Computed values

Compound & Symmetry & System & Method & Remark & Result & measured \\
\hline
LiGeBiSe$_{3}$ & P3m1, No. 156 & - & SCAN0 & - & calculated lowest direct band-gap energy E$_{dir}$ 1.939 eV & - \\
Co$_{2}$Pd$_{3}$ & C2/m, No. 12 & - & DFT (r2SCAN) & - & DOS near E$_{F}$ (about ±0.2 eV) 0.775 states/eV per atom; spin polarization P close to the Fermi level -71.54 %; largest on-site spin moment 2.160 Bohr magnetons & - \\
La2Co2Si & R-3m & - & DFT-LDA & - & cell volume per atom 22.0 Å³ per atom & - \\
Mg2Fe2Ge2N & C2/m & +1% biaxial strain in the (010) plane & DFT (r2SCAN) & - & cell volume per atom 14.2 Å³ per atom & - \\
osmium trioxide (OsO$_{3}$) & P6/mmm, No. 191 & - & MACE-MPA-0 (machine-learned potential) & - & cell volume per atom 10.6 Å³ per atom & - \\
PtNi$_{3}$ & I4/mmm, No. 139 & - & hybrid DFT (HSE06) & - & DOS near E$_{F}$ (about ±0.2 eV) 0.430 states/eV per atom; spin polarization P close to the Fermi level -54.44 %; largest on-site spin moment 1.150 Bohr magnetons & - \\
Mn$_{4}$AlC$_{2}$As & P$\bar{6}$m2, No. 187 & FM ordering & PBEsol+SOC & - & DOS near E$_{F}$ (about ±0.2 eV) 0.673 states/eV per atom; largest on-site spin moment 1.882 Bohr magnetons; largest orbital moment magnitude on any atom 0.006 Bohr magnetons & - \\
MgVF6 & R-3 & - & RPA@PBEsol & doubtful: it includes the strain energy of another functional's geometry & formation energy per atom -3.19 eV atom⁻¹ & - \\
Ga$_{4}$Al$_{3}$PAs$_{6}$ & R3m, No. 160 & - & SevenNet-0 (machine-learned potential) & - & formation energy per atom -0.43 eV atom⁻¹ & - \\
CrPd$_{8}$ & I4/mmm, No. 139 & ↑↓↑↓ spin stacking of (001) planes & rVV10 & - & DOS near E$_{F}$ (about ±0.4 eV) 1.316 states/eV per atom; largest on-site spin moment 2.491 Bohr magnetons & - \\
Hf$_{3}$Pt$_{2}$NiAl$_{3}$ & P$\bar{6}$2m, No. 189 & under uniaxial strain of +1.6% in the [0001] direction & DFT (r2SCAN) & - & DOS near E$_{F}$ (about ±0.2 eV) 0.324 states/eV per atom; total energy per atom referenced to zero strain 1.236 meV per atom & - \\
YAg$_{2}$Al$_{2}$ & I4/mmm, No. 139 & - & PET-MAD-S 1.6 (machine-learned potential) & without LO-TO splitting & highest-frequency Γ mode without LO–TO splitting 293 cm^-1 & - \\
Mn$_{2}$Pt$_{5}$Co & P3m1, No. 156 & (0001) plane strained biaxially by +3% & MS0 & - & net spin moment 1.32 Bohr magnetons per atom & - \\
Zr$_{2}$IrCo & P4/mmm, No. 123 & - & WC & - & DOS near E$_{F}$ (about ±0.2 eV) 0.879 states/eV per atom; average electron speed at the Fermi level 4.220 10⁵ m/s; spin polarization P close to the Fermi level 4.68 %; largest on-site spin moment 1.172 Bohr magnetons & - \\
Ca$_{2}$LuAgTe$_{4}$ & P2/m, No. 10 & - & r2SCAN0 & - & calculated electronic band gap 2.13 eV & - \\
Li$_{4}$Nb$_{4}$SO$_{7}$ & Cm, No. 8 & (001)-plane biaxial strain: +2.25%, cell clamped out of plane & hybrid DFT (HSE06) & - & calculated electronic band gap 2.03 eV & - \\
Zr$_{3}$TiPt$_{4}$Pd$_{8}$ & I4/mmm, No. 139 & - & DFT (PBEsol) & - & DOS near E$_{F}$ (about ±0.4 eV) 0.530 states/eV per atom & - \\
stannite Cu2HgSiTe4 & I-42m & at 4 GPa & TASK & - & calculated electronic band gap 0.66 eV & - \\
Nb6FeAl2 & P-62m & - & DFT (PBEsol) & - & DOS near E$_{F}$ (about ±0.2 eV) 0.719 states/eV per atom & - \\
tin(IV) selenide (SnSe$_{2}$) & R3m, No. 160 & P = 0.5 GPa & r2SCAN+D3(BJ) & - & DOS near E$_{F}$ (about ±0.2 eV) 0.272 states/eV per atom; average electron speed at the Fermi level 4.858 10⁵ m/s & - \\
MgLa$_{2}$SiO$_{6}$ & R$\bar{3}$, No. 148 & (0001) plane strained biaxially by -2.4% & AM05 & - & calculated electronic band gap 3.76 eV & - \\
VGaGe & P3112 & - & DFT (PBEsol) & - & formation energy per atom -0.22 eV atom⁻¹ & - \\
GeO2 & P21/c & - & DD-PBE0 & - & calculated lowest direct band-gap energy E$_{dir}$ 6.567 eV & GeO2 (rutile, P42/mnm): band gap 4.6 eV (single crystal, spectroscopic ellipsometry) \\
Co$_{2}$RuSi$_{2}$ & R3m, No. 160 & with the lattice vectors of Co$_{2}$NiSi$_{2}$ & DFT (PBEsol) & - & spin polarization P close to the Fermi level -20.18 %; largest on-site spin moment 0.515 Bohr magnetons & - \\